Computed values

Crystal  Symmetry  System  experiment  Method  Remark  Result
wurtzite gallium nitride  P63mc  -  electronic permittivity 5.35 (hexagonal, 298 K), refractive index 2.3 (wurtzite, at 1550 nm)  PBE  -  orientationally averaged electronic relative permittivity εr,∞ 5.759; n∞ (orientational average) 2.400
NNbSiV  R3m  at 3 GPa  -  PBEsol  -  computed bandgap energy 0.00 eV
TiNbCr2C2  P4mm  -  -  PBE  -  density of electronic states g(E) within roughly 0.2 eV on either side of the Fermi level 0.418 states/eV per atom
titanium disulfide  Pa-3  -  -  r2SCAN+rVV10  doubtful: it includes the strain energy of another functional's geometry  energy relative to the Fd-3m phase 295.6 meV per atom
Ge2Si2TaV  Cm  -  -  PET-OMAD-S (machine-learned potential)  -  Hill-averaged shear modulus GH 107.5 GPa; Young's modulus E in the Hill approximation 263.1 GPa
WMoSe4  -  sheet, -0.5% biaxial strain in its plane  -  PBEsol  -  mean NN distance 2.514 Å; thickness between the outermost atoms 3.350 Å; minimum first-shell coordination distance d_min of W 2.515 Å; maximum first-shell bond length around tungsten 2.519 Å
Ag3AsSe3  R3c  +1.5% isotropic strain within the (0001) plane  -  PBEsol  -  strain perpendicular to the (0001) plane -2.116 %
Co4GaGe3  R3  -  -  PBEsol  -  net magnetic moment μ 0.12 Bohr magnetons per atom
InN  F-43m  -3% biaxial strain in the (001) plane, other dimensions held  -  PBEsol  -  strain energy per atom 28.65 meV per atom; average in-plane stress (σxx + σyy)/2 (tensile > 0) -10.08 GPa
GeSiW  P3212  under uniaxial strain of +1.5% in the [0001] direction, other dimensions fixed  -  PBEsol  without LO-TO splitting  ω_max(Γ) 340 cm^-1
GeO6Si2  C2  -1% isotropic strain within the (001) plane  -  r²SCAN  doubtful  harmonic mean of the directional hole effective masses 3.432 mₑ
Al2B2BaO7  R32  under biaxial strain of +3% in the (0001) plane, other dimensions fixed  unstrained Al2B2BaO7 (R32): optical gap 6.19 eV  HSE06@PBE  -  computed min. direct gap 6.262 eV
PtS5SeSn2  P3m1  +0.5% uniaxial deformation along [0001]  -  PBE+D3(BJ)  -  strain energy per atom -0.012 meV per atom; σ_uniaxial (tensile > 0) 0.133 GPa
ordered AlP0.5As0.25Sb0.25  P-42m  -  -  PBEsol  without LO-TO splitting  ω_max(Γ) 395 cm^-1
L12 MnNi3  Pm-3m  -  -  PBE  -  bulk modulus 171 GPa
C2MnV  Amm2  -  -  PBEsol  -  a 2.588 Å; cell length c 7.145 Å; mass per unit volume 6.801 g/cm^3; mean NN distance 1.804 Å
InTe  Fm-3m  -3.6% biaxial strain in the (001) plane  -  r²SCAN  -  frequency of the lowest Γ-point optical mode (negative values denote imaginary frequencies) -30.15 cm^-1
Sn3CO8  C2  -  -  LDA  doubtful: it includes the strain energy of another functional's geometry  E_form -1.75 eV per atom
LaRbS2  R-3m  under biaxial strain of +2.4% in the (10-10) plane, other dimensions fixed  -  r²SCAN  without LO-TO splitting  ω_max(Γ) 234 cm^-1
fcc nickel  -  -  ordered moment 0.6 μB (for Ni, reduced to saturation at 0 K)  RPBE  -  density of electronic states g(E) within roughly 0.2 eV on either side of the Fermi level 1.832 states/eV per atom; mean Fermi speed 2.615 10⁵ m/s; spin polarization around the Fermi energy -81.14 %; maximum local spin moment 0.705 μ_B
Li6MnO4  P42/nmc  -  -  PBE+U  -  maximum local spin moment 4.500 μ_B
ordered W0.5Mo0.5S2  P-6m2  +0.75% isotropic strain within the (0001) plane  -  PBE+D3(BJ)  -  average volume per atom 17.6 Å3/atom
ordered PtSi0.5Ge0.5  Pmc21  +0.75% uniaxial deformation along [100]  -  TPSS  -  density of electronic states g(E) within roughly 0.2 eV on either side of the Fermi level 0.243 states/eV per atom
chromium trioxide  Ama2  -0.8% isotropic strain within the (010) plane  -  PBE+D3(BJ)  -  strain energy per atom 0.491 meV per atom; average in-plane stress (σxx + σyy)/2 (tensile > 0) -0.473 GPa